Calculated properties

crystal; space group; system; functional; remark; result; measured
ScVIr6; P4/mmm; -; HSE06; -; computed band gap 0.00 eV; -
LaNi3PtAl6; Amm2; on the lattice of LaNi3PtGa6; r2SCAN; -; computed band gap 0.00 eV; -
Al5PAs4; Imm2; -; MACE-MPA-0 (machine-learned potential); -; atomic volume 22.8 A^3/atom; -
strontium oxide; Pm-3m; -; SCAN; -; hole effective mass (harmonic mean over directions) 0.788 m0; -
Pb5Ge4Si7; Pm; +5.4% [010]/[001] shear strain; BLYP; -; mean density of states in a window of roughly ±0.4 eV centred on EF 0.223 states/eV per atom; -
Ti2FeN; P6_3/mmc; -; PBEsol; -; atomic volume 11.3 A^3/atom; -
BaMn2Ge2; I4/mmm; -; PBEsol; -; "mean density of states in a window of roughly ±0.2 eV centred on EF 0.612 states/eV per atom; spin polarisation of the electronic states near the Fermi level -47.69 %; maximum spin magnetic moment on a single atom 2.279 Bohr magnetons; magnetocrystalline anisotropy energy (positive for an easy axis) 0.321 meV atom⁻¹; E_MCA/V (easy axis positive) 2.547 MJ/m³; orbital moment m_orb of the most strongly magnetic element 0.028 Bohr magnetons"; ordered moment 3.6 μB (for Mn, roughly, at 2 K, by neutron diffraction)
UGa; Cmmm; starting from the Cmcm structure; r2SCAN; doubtful; "mean density of states in a window of roughly ±0.4 eV centred on EF 1.241 states/eV per atom; maximum spin magnetic moment on a single atom 2.459 Bohr magnetons; energy per atom referenced to the Cmmm structure 1.39 meV atom⁻¹"; -